Calculated properties

- Mg2N3Ta (space group Cmc21, orthorhombic): Boltzmann equation in r²SCAN+rVV10 relative coherence contribution to the lattice thermal conductivity at room temperature (BTE, r2SCAN) 0.44 %, max/min LTC anisotropy at room temperature (DFT-r2SCAN + BTE) 1.19, 300 K lattice thermal conductivity (LTC) in the lowest-κ direction from r2SCAN Boltzmann transport calculations 31.73 W/m-K, average relative linewidth ⟨Γ/ω⟩ at room temperature from the r2SCAN phonon Boltzmann equation 0.60 %, average lattice thermal conductivity at room temperature from the Boltzmann transport equation with r2SCAN 33.76 W/m-K
- copper gallium ditelluride (space group I-42d, tetragonal), temperature: 300: Boltzmann equation in PET-MAD, on a structure that the potential relaxed and DFT didn't proportion of lattice thermal conductivity due to interband phonon tunnelling at room temperature (Boltzmann transport, machine-learned interatomic potential) 1.13 %, fractional four-phonon scattering rate Γ4/Γ_tot of heat-carrying phonons at room temperature from the Boltzmann transport equation (BTE) using an ML interatomic potential 15.8 %, MLIP-BTE mean free path Λ50 at 50% thermal conductivity accumulation at room temperature 190.8 nm, κL along a at room temperature (MLIP, BTE) 12.17 W/m-K, MLIP-based phonon thermal conductivity in the b direction at room temperature from Boltzmann transport theory 12.17 W/m-K, κL along c at room temperature (MLIP-BTE) 12.14 W/m-K [lab value: thermal conductivity 0.064 W/(cm K) (chalcopyrite), thermal conductivity 5.5 W/(m K) (polycrystal, 97% dense, 300 K, absolute steady-state method)]
- In5Sb3SnTe (space group P1, triclinic): r2SCAN meta-GGA enthalpy of formation -0.24 eV atom⁻¹
- 1T-ZrSe2 (space group P-3m1): HSE06 with spin-orbit coupling E_inv (HSE06, negative for inverted bands) 1.60 eV, Eg (HSE06+SOC) 0.66 eV, topologically nontrivial band gap calculated with HSE06 0.00 eV
- SZnZr3 (space group Cmcm, orthorhombic): DFT (PBEsol) ωln 11.4 meV, clean-limit London penetration depth 99 nm, superconducting coherence length in the clean limit 77 nm, spread of SC gap Δ(k) over the FS 52 %, twice the first moment of the Eliashberg function α²F(ω) 182 meV²
- Mo3N2 (space group C2/m, monoclinic), temperature: 300: r2SCAN meta-GGA Γ_4ph/Γ_total of heat-carrying phonons at room temperature (r2SCAN, BTE) 2.4 %, phonon MFP at 50% of cumulative κL at room temperature from the Boltzmann transport equation with r2SCAN 57.6 nm
- anti-Th3P4-type Bi3Pr4: r²SCAN+rVV10 mean linear thermal expansion coefficient at room temperature within the full quasi-harmonic approximation (r2SCAN) 12.2 ppm/K, fraction of the positive contribution to thermal expansion canceled by modes with negative Grüneisen parameters at room temperature (dispersion-corrected r2SCAN) 0.00 %, thermal pressure coefficient αK_T in the Dulong–Petit limit (r2SCAN with dispersion) 1.89 MPa/K
- HfN6Zr5 (space group C2/m, monoclinic), compare: mixture: PBEsol against the same mixture relaxed again ΔE vs. competing-phase mixture (PBEsol) 11 meV/atom
- ZrNb2C2 (space group Immm): isotropic Eliashberg theory in r²SCAN isotropic Eliashberg Tc (r2SCAN, SOC-corrected where applicable) 0.0 K
- LaNb3O9 (space group P21/m, monoclinic), (001) surface plane: r2SCAN meta-GGA surface energy per unit area 0.71 J/m^2
- CaO7P2Pd (space group Imma, orthorhombic): r2SCAN meta-GGA average volume per atom 12.6 Å³/atom
- yavapaiite-type BaGeO8P2: r²SCAN0 average volume per atom 12.9 Å³/atom [lab value: volume 12.95 Å³/atom (293 K, diffraction)]
- CrFeLa2O6 (space group P21/c, monoclinic): r²SCAN+U rigidity modulus 89 GPa, Young's modulus 230 GPa
- cubic gallium mononitride: a calculation of effective masses (r²SCAN on HSE06's structure, without spin-orbit coupling) m*_DOS,e 0.18 m₀, hole density-of-states effective mass 2.92 m₀, avg. mh* 0.92 m₀, lightest principal electron mass 0.18 m₀, maximum directional electron effective mass 0.18 m₀, abs(Ec↑ − Ec↓) 0.00 eV [lab value: electron mass 0.15 m_e (zincblende, band edge); GaN (wurtzite, P63mc): hole mass 0.8 m_e]
- NiS6V3 (space group P-1, triclinic): r2SCAN meta-GGA maximum magnetic moment on an individual atom 1.38 μ_B, saturation magnetic polarisation Js 0.21 T, absolute value of the spin polarization at EF 100 %
- Mg2MnAsO6 (space group P1): Boltzmann equation in r²SCAN+U (remark: without scattering by spins) ratio of maximum to minimum directional lattice thermal conductivity at room temperature from the Boltzmann transport equation with r2SCAN+U 1.41, lattice thermal conductivity along the least conductive direction at room temperature (BTE, r2SCAN+U) 10.10 W/m-K, average lattice thermal conductivity at room temperature (r2SCAN+U) 12.73 W/m-K
- AgCuSn (space group P63/mmc, hexagonal): vdW-DF3-opt2 net spin moment 0.00 μB/atom
- MgMn2O8P2 (space group P-1, triclinic): r²SCAN+U net spin moment 0.00 μB/atom
- As5Cu4Ho2 (space group I4/mmm, tetragonal): r²SCAN+rVV10 (remark: 4f moments left out) net spin moment 0.00 μB/atom
- Na3BiO(OH)4·2H2O (space group P-1, triclinic): DD-r²SCANH with spin-orbit coupling computed band gap 6.93 eV
- fresnoite (Ba2O8Si2Ti): r2SCAN meta-GGA rigidity modulus 41 GPa, Young's modulus 106 GPa [lab value: shear modulus 43.3 GPa (fresnoite, 298 K, isotropic average)]
- rhombohedral lanthanum gallium oxide (space group R-3c, rhombohedral): Boltzmann equation in r²SCAN relative coherence contribution to the lattice thermal conductivity at room temperature (BTE, r2SCAN) 15.89 %, max/min LTC anisotropy at room temperature (DFT-r2SCAN + BTE) 1.29, smallest principal value of the lattice thermal conductivity tensor at room temperature calculated with the r²SCAN functional 3.06 W/m-K, average relative linewidth ⟨Γ/ω⟩ at room temperature from the r2SCAN phonon Boltzmann equation 3.82 %, average lattice thermal conductivity at room temperature from the Boltzmann transport equation with r2SCAN 3.36 W/m-K
- CdBe4Te5 (space group I-4m2): strained cells' levels (r²SCAN, without spin-orbit coupling) electron DP constant 2.2 eV
- tetragonal hafnium fluoride: r2SCAN meta-GGA rigidity modulus 64 GPa, Young's modulus 161 GPa